DFT results

According to evGW@r²SCAN, SrHfO3 [Imma, #74] has a calculated energy gap of 6.58 eV. As measured, SrHfO3 (cubic perovskite, Pm-3m) has a band gap of 6.1 eV.
According to r2SCAN, Na2InSbI5Br [P1, #1] has a calculated energy gap of 1.43 eV.
According to PET-OMAD-S (machine-learned potential), Na3InI3Cl3 [P1, #1] has a θD from elastic constants of 147.6 K.
According to r²SCAN+D4, CdLaLuSiO6 [R3, #146] has a calculated energy gap of 4.12 eV.
At the PBEsol level, ThNBr [P4/nmm, #129] (under biaxial strain of -1.5% in the (001) plane) (remark: doubtful: it relaxed to a cell whose proportions differ from the given one's by over 8%) shows a V/N of 20.8 A^3/atom.
At the AM05 level, CaZnSi2 [R-3m, #166] shows a V/N of 19.2 A^3/atom.
At the vdW-DF3-opt1 level, SrMg2PAs [P3m1, #156] shows a V/N of 23.7 A^3/atom.
According to PBEsol, Mg2SiO4 [I-42d] (at 3 GPa) (remark: without LO-TO splitting) has a highest-frequency Γ mode without LO–TO splitting of 946 cm^-1. In experiments on Mg2SiO4 (spinel, Fd-3m) at ambient pressure, the highest zone-centre phonon is 837 cm⁻¹ (powder, micro-Raman).
According to TASK, AgCuZnSiSe4 [I-4] (+1% biaxial strain in the (100) plane, other dimensions held) has a calculated energy gap of 1.32 eV.
According to PBEsol+DMFT, RhCu2 [P-62m, #189] has a maximum dynamically screened moment of a d shell in the paramagnetic state of 0.239 Bohr magnetons, a max. d-shell μ_inst of 1.191 Bohr magnetons and a QP mass enhancement of 1.274.
According to HSE06, Al3As2Bi [P3m1, #156] has a calculated minimum direct band gap of 0.609 eV.
At the r2SCAN level, Fr2Cs3RbH6 [Cm, #8] shows a static k value of 9.2.